Computed values

| Compound | Symmetry | measured | Method | Result |
|---|---|---|---|---|
| hexagonal Y3Au2Ag3 | P-62m | - | PET-OMat-S (machine-learned potential) | elastic constant C44 31.57 GPa; Poisson's ratio (Hill average) 0.334; longitudinal speed of sound in a polycrystal 3.503 km/s; transverse speed of sound in a polycrystal 1.751 km/s; elastic Debye temperature 205.5 K |
| tetragonal YScN2 | I4_1/amd | - | PET-OMAD-S+D3(BJ) (machine-learned potential) | elastic constant C44 131.3 GPa; Poisson's ratio (Hill average) 0.193; longitudinal speed of sound in a polycrystal 8.319 km/s; transverse speed of sound in a polycrystal 5.132 km/s; elastic Debye temperature 727.2 K |
| tetragonal Ca4YIn5 | P4/mmm | - | SevenNet-l3i5 (machine-learned potential) | elastic constant C44 20.49 GPa; Poisson's ratio (Hill average) 0.357 |
| tetragonal HfZrIr2Sb2 | P-42m | - | PET-OMat-S (machine-learned potential) | elastic constant C44 60.27 GPa; highest zone-centre vibration of the computed cell 231.1 cm⁻¹; energy of mixing from HfIrSb and ZrIrSb in the P-42m structure -0.084 meV/atom; Poisson's ratio (Hill average) 0.316; longitudinal speed of sound in a polycrystal 4.425 km/s; transverse speed of sound in a polycrystal 2.295 km/s |
| trigonal Co7Pd2Ni5 | P3m1 | - | EAM (force field) | elastic constant C44 51.99 GPa; Poisson's ratio (Hill average) 0.339 |
| NaReF6 | Fm-3m | - | PBEsol | elastic constant C44 3.56 GPa; largest spin moment on one atom 1.078 μB; Poisson's ratio (Hill average) 0.328; longitudinal speed of sound in a polycrystal 2.989 km/s; transverse speed of sound in a polycrystal 1.513 km/s; elastic Debye temperature 191.4 K |
| LaYNiCu | F-43m | - | PBEsol | elastic constant C44 21.77 GPa; Poisson's ratio (Hill average) 0.350; longitudinal speed of sound in a polycrystal 3.948 km/s; transverse speed of sound in a polycrystal 1.894 km/s; elastic Debye temperature 230.7 K |
| rhombohedral SrPd2In | R-3m | - | SevenNet-0 (machine-learned potential) | elastic constant C44 15.75 GPa; Poisson's ratio (Hill average) 0.331; longitudinal speed of sound in a polycrystal 3.551 km/s; transverse speed of sound in a polycrystal 1.787 km/s; elastic Debye temperature 205.6 K |
| tetragonal Zn5SSe2Te2 | I-4m2 | - | Stillinger-Weber (force field) | elastic constant C44 35.70 GPa; Poisson's ratio (Hill average) 0.323; longitudinal speed of sound in a polycrystal 4.870 km/s; transverse speed of sound in a polycrystal 2.491 km/s; elastic Debye temperature 285.9 K |
| tetragonal La2ScZn | P4mm | - | SevenNet-l3i5 (machine-learned potential) | elastic constant C44 10.17 GPa; Poisson's ratio (Hill average) 0.344; longitudinal speed of sound in a polycrystal 3.110 km/s; transverse speed of sound in a polycrystal 1.518 km/s; elastic Debye temperature 166.3 K |
| chalcopyrite ZnSiP2 | I-42d | Debye temperature = 445 K (chalcopyrite, calorimetric, 0 K value, low-temperature specific heat) | HSE12s | elastic constant C44 76.28 GPa; Poisson's ratio (Hill average) 0.240; longitudinal speed of sound in a polycrystal 7.133 km/s; transverse speed of sound in a polycrystal 4.174 km/s; elastic Debye temperature 515.5 K |
| tetragonal Y3Co2Ni | P4/mmm | - | PET-OMat-S (machine-learned potential) | elastic constant C44 32.55 GPa; Poisson's ratio (Hill average) 0.308; longitudinal speed of sound in a polycrystal 4.574 km/s; transverse speed of sound in a polycrystal 2.408 km/s; elastic Debye temperature 300.7 K |
| tetragonal NbRu5Si4 | P4/mmm | - | PET-OMAD-S (machine-learned potential) | elastic constant C44 84.67 GPa; Poisson's ratio (Hill average) 0.329; longitudinal speed of sound in a polycrystal 6.346 km/s; transverse speed of sound in a polycrystal 3.203 km/s; elastic Debye temperature 455.8 K |
| tetragonal ZrTa5Nb4 | P4/mmm | - | PET-MAD-S 1.6 (machine-learned potential) | elastic constant C44 35.31 GPa; Poisson's ratio (Hill average) 0.391; longitudinal speed of sound in a polycrystal 3.561 km/s; transverse speed of sound in a polycrystal 1.510 km/s; elastic Debye temperature 191.5 K |
| rhombohedral NaTl2BiI6 | R3 | - | PET-OMat-S (machine-learned potential) | elastic constant C44 3.78 GPa; Poisson's ratio (Hill average) 0.374 |
| hexagonal WSi2 | - | WSi2 (I4/mmm): Poisson's ratio = 0.14, Debye temperature = 625 K (single crystal, from elastic constants, from pulse-echo elastic constants at room temperature) | r2SCAN | elastic constant C44 155.4 GPa; Poisson's ratio (Hill average) 0.218; longitudinal speed of sound in a polycrystal 6.782 km/s; transverse speed of sound in a polycrystal 4.073 km/s; elastic Debye temperature 565.4 K |
| rhombohedral HfZr2Ti5N8 | R3m | - | PET-OMat-S (machine-learned potential) | elastic constant C44 165.2 GPa; Poisson's ratio (Hill average) 0.261 |
| tetragonal BaFeCoP2 | I-4m2 | - | PET-OMat-S (machine-learned potential) | elastic constant C44 52.63 GPa; Poisson's ratio (Hill average) 0.218; longitudinal speed of sound in a polycrystal 5.311 km/s; transverse speed of sound in a polycrystal 3.190 km/s; elastic Debye temperature 400.8 K |
| trigonal Nb4W3C3N4 | P3m1 | - | PET-OMat-S (machine-learned potential) | elastic constant C44 186.2 GPa; Poisson's ratio (Hill average) 0.239 |
| tetragonal Cs2MnCl4Br2 | I4/mmm | - | MACE-MPA-0 (machine-learned potential) | elastic constant C44 4.26 GPa; highest zone-centre vibration of the computed cell 314.1 cm⁻¹; Poisson's ratio (Hill average) 0.181; longitudinal speed of sound in a polycrystal 1.942 km/s; transverse speed of sound in a polycrystal 1.211 km/s; elastic Debye temperature 121.5 K |
| LaPt2Si2 | Fmmm | - | SevenNet-l3i5 (machine-learned potential) | elastic constant C44 49.92 GPa; Poisson's ratio (Hill average) 0.375; longitudinal speed of sound in a polycrystal 4.140 km/s; transverse speed of sound in a polycrystal 1.849 km/s; elastic Debye temperature 234.6 K |
| tetragonal InN | P4_2/mnm | InN (P63mc): nanoindentation hardness = 8.8 GPa (295 K, nanoindentation on the basal faces), Debye temperature = 660 K (298 K) | r2SCAN | elastic constant C44 45.73 GPa; Poisson's ratio (Hill average) 0.337; Vickers hardness (empirical estimate) 7.164 GPa; longitudinal speed of sound in a polycrystal 5.434 km/s; transverse speed of sound in a polycrystal 2.693 km/s; elastic Debye temperature 354.6 K |
| hexagonal Zr2Mo3Ir | P6_3/mmc | - | PET-OMAD-S (machine-learned potential) | elastic constant C44 52.14 GPa; highest zone-centre vibration of the computed cell 301.4 cm⁻¹; Poisson's ratio (Hill average) 0.356; longitudinal speed of sound in a polycrystal 5.119 km/s; transverse speed of sound in a polycrystal 2.419 km/s; elastic Debye temperature 313.2 K |
| tetragonal Ag5Al4 | I4/mmm | - | EAM (force field) | elastic constant C44 39.51 GPa; Poisson's ratio (Hill average) 0.373; longitudinal speed of sound in a polycrystal 4.531 km/s; transverse speed of sound in a polycrystal 2.038 km/s; elastic Debye temperature 267.5 K |